Computed values

Task: estimate the r²SCAN result for RuNbSb half-Heusler (111) (remark: may be polar).
Answer: γ$_{surf}$ 2.0 J/m2

Task: estimate the r²SCAN result for CaAu2 [Imma].
Answer: formation energy -0.8 eV/atom

Q: What does r²SCAN give for SiNCl [Pca21]?
A: The net magnetic moment μ is 0.0 Bohr magnetons per atom.

Q: What does r²SCAN+rVV10 give for the (0001) surface of Tb [P63/mmc]?
A: The γ$_{surf}$ is 1.2 J/m2.

Task: estimate the r²SCAN result for beta-Pt$_{2}$Si (20$\bar{2}$1).
Answer: γ$_{surf}$ 1.5 J/m2

Q: What does r²SCAN give for Al$_{2}$MgS$_{4}$ [Pnma, no. 62]?
A: The atomic volume is 19 Å^3/atom.
Experimentally, it has a volume of 19.10 Å³/atom (diffraction).

Q: What does r²SCAN give for MgLi$_{2}$Cl$_{4}$ (101) [Imma, no. 74]?
A: The E$_{vac}$ − E$_{VBM}$ is 7.5 eV.

Task: estimate the r²SCAN result for the (100) surface of Mn3Co20B6 [Fm-3m].
Answer: γ$_{surf}$ 2.6 J/m2

Task: estimate the r²SCAN result for C14 Laves phase Ru$_{2}$Tm.
Answer: crystallographic density D$_{x}$ 11.98 g/cc, energy above the convex hull of competing phases -97 meV per atom and electronic DOS g(E$_{F}$) 1.03 per eV per atom

Q: What does HSE give for InBi$_{2}$O$_{4}$F [C2/m, no. 12]?
A: The atomic volume is 14 Å^3/atom.

Task: estimate the r²SCAN result for CrP$_{2}$O$_{7}$ (12$\bar{1}$) [P2$_{1}$, no. 4] (remark: may be polar).
Answer: γ$_{surf}$ 0.8 J/m2

Q: What does HSE06, with r²SCAN's spin-orbit correction give for BaZn$_{2}$B$_{2}$O$_{6}$ [P2$_{1}$2$_{1}$2$_{1}$, no. 19] (wavelength: 193, thickness: 1000, diameter: 30, bias: 2, gap: HSE06, bands: semilocal)?
A: The computed photodiode band gap is 5.20 eV.

Task: estimate the r²SCAN result for Al$_{13}$Fe$_{3}$ (11$\bar{2}$0) [R3c, no. 161] (nonmagnetic calculation).
Answer: WF 4.2 eV

Q: What does r²SCAN give for YRu2Al10 [Cmcm]?
A: The bulk modulus is 124 GPa.

Task: estimate the Boltzmann equation in PBEsol result for CaCo2O4 [Pnma] (temperature: 300).
Answer: mean κ$_{L}$ at 300 K (BTE, PBEsol) 23.08 W/m-K, lattice thermal conductivity along the least conductive direction at 300 K (BTE, PBEsol) 14.51 W/m-K, ratio of highest to lowest directional lattice thermal conductivity at 300 K from the Boltzmann transport equation with PBEsol 2.71, phonon ⟨Γ/ω⟩ at 300 K (PBEsol, BTE) 0.72 % and κ$_{C}$/(κ$_{P}$ + κ$_{C}$) at T = 300 K (PBEsol phonon BTE) 2.27 %

Q: What does r²SCAN give for Th$_{3}$Y [C2/m, no. 12]?
A: The bulk modulus is 50 GPa.

Task: estimate the r²SCAN+rVV10, harmonic result for 4H-SnS$_{2}$ (element: Sn).
Answer: RMS displacement of Sn along one axis at 298 K (r2SCAN) 0.102 Å

Task: estimate the Boltzmann equation in r²SCAN+U result for Ga$_{2}$Fe$_{2}$Sb$_{2}$O$_{9}$ [Pbam, no. 55] (remark: without scattering by spins).
Answer: lattice thermal conductivity anisotropy κ$_{max}$/κ$_{min}$ at 300 K (r2SCAN+U, BTE) 1.27, lowest directional κ$_{L}$ at 300 K (r2SCAN+U, phonon BTE) 3.61 W/m-K and r2SCAN+U BTE lattice thermal conductivity κ$_{lat}$ at 300 K, averaged over x, y and z 4.00 W/m-K

Q: What does r²SCAN give for Ta$_{2}$ZrC$_{3}$ [P$\bar{3}$m1, no. 164]?
A: The atomic volume is 12 Å^3/atom.

Task: estimate the HSE06, on the structure from r²SCAN, of the electrons alone, at long wavelengths result for GaMoO4 [I41md].
Answer: n$_{max}$ − n$_{min}$ 0.076 and index of refraction (n) 2.287

Task: estimate the r²SCAN result for As8Te3 [R-3m].
Answer: bulk modulus 31 GPa

Q: What does r²SCAN give for ZrHf$_{4}$N$_{6}$ [Cmcm, no. 63]?
A: The net magnetic moment μ is 0.0 Bohr magnetons per atom.

Task: estimate the r²SCAN result for OsK$_{4}$O$_{5}$ [C2, no. 5].
Answer: formation energy -1.5 eV/atom

Q: What does r²SCAN+rVV10 give for Sb3Te2 [R-3m]?
A: The bulk modulus is 45 GPa.